SevenNet-0 (machine-learned potential) predicts that silver indium telluride (I-42d) has a mean atomic volume of 35.2 Å^3/atom. As measured, AgInTe2 (I-42d) has a volume of 33.02 Å³/atom (diffraction).